{"formula": "zinc-blende ZnS", "sg": "No. 216", "xc": "PBE+D3", "volume [Å³/atom]": 19.4, "experiment": "volume 20.51 Å³/atom (diffraction)"}
{"formula": "orthorhombic Al₄CuPt", "sg": "No. 65", "xc": "PBE", "volume [Å³/atom]": 17.2}
{"formula": "orthorhombic WV₂TaO₈", "sg": "No. 35", "xc": "PBEsol", "remark": "not the ground state", "volume [Å³/atom]": 10.6}
{"formula": "Er2CuAl3", "sg": "R-3m", "case": "+0.8% uniaxial strain along [0001]", "xc": "LDA", "volume [Å³/atom]": 18.0}
{"formula": "VN", "sg": "P63/mmc", "case": "+1% biaxial strain in the (0001) plane", "xc": "GFN1-xTB (tight binding)", "volume [Å³/atom]": 7.9, "experiment": "unstrained VN (Fm-3m): volume 8.82 Å³/atom (293 K, diffraction)"}
{"formula": "tetragonal ZnSiAs₂", "sg": "No. 123", "xc": "MACE-MPA-0 (machine-learned potential)", "remark": "doubtful: it relaxed to a cell whose proportions differ from the given one's by over 8%", "volume [Å³/atom]": 17.8}
{"formula": "tetragonal NbTi₂C₂N", "sg": "No. 107", "case": "[100] axis strained uniaxially by -4.5%", "xc": "PBEsol", "volume [Å³/atom]": 9.9}
{"formula": "tetragonal MnTe", "sg": "No. 119", "case": "3 GPa", "xc": "PBEsol", "volume [Å³/atom]": 27.5, "experiment": "MnTe (P63/mmc) at ambient pressure: volume 25.25 Å³/atom (diffraction)"}